LDA run on GeSi7 (R3) finished: electronic DOS in a window of about ±0.2 eV centered on the Fermi energy = 0.103 states/eV per atom
PET-MAD-S 1.6 (machine-learned potential) run on TiVGe4 (F222), +1.6% axial strain along [100] at fixed cross-section finished: E(ε) − E(0) = 2.202 meV atom⁻¹, uniaxial stress (tension positive) = 2.850 GPa
LDA run on NiW (Pmm2), -1.5% biaxial strain in the (001) plane finished: electronic DOS in a window of about ±0.2 eV centered on the Fermi energy = 0.906 states/eV per atom
HSE06@PBE run on BaCaC2O6 (R-3m) finished: calculated E_gap = 6.11 eV
r²SCAN run on Ga3AlN4 (Cm) finished: harmonic average of the effective mass of holes over crystal directions = 0.517 m₀
PBE run on Ir6MoSi6 (P6/mmm) finished: electronic DOS in a window of about ±0.4 eV centered on the Fermi energy = 0.460 states/eV per atom, spin polarisation of the electronic states near the Fermi level = 14.29 %, largest single-site spin moment (m_max) = 1.027 μ_B
PBEsol run on Li2Sn2O5 (Ccc2) finished: atomic volume = 15.1 Å³/atom
LDA run on Mg3Zn5O8 (Pm), under uniaxial strain of +2% in the [001] direction finished: atomic volume = 11.5 Å³/atom
PBE run on rock-salt ScN (Fm-3m), under uniaxial strain of +1% in the [001] direction finished: atomic volume = 11.5 Å³/atom; vs observed: unstrained ScN (Fm-3m): volume = 10.94 Å³/atom (diffraction)
r²SCAN run on MgCdZn2Te4 (Cm), +1.5% (001) biaxial strain, out-of-plane dimension fixed finished: calculated E_gap = 1.65 eV
HSE06@PBE run on Li2ZnCdP2 (P-4m2), under uniaxial strain of +2% in the [100] direction finished: calculated minimum direct band gap = 1.639 eV
SCAN run on hexagonal Li3Sb finished: atomic volume = 19.7 Å³/atom; vs observed: volume = 19.88 Å³/atom (diffraction)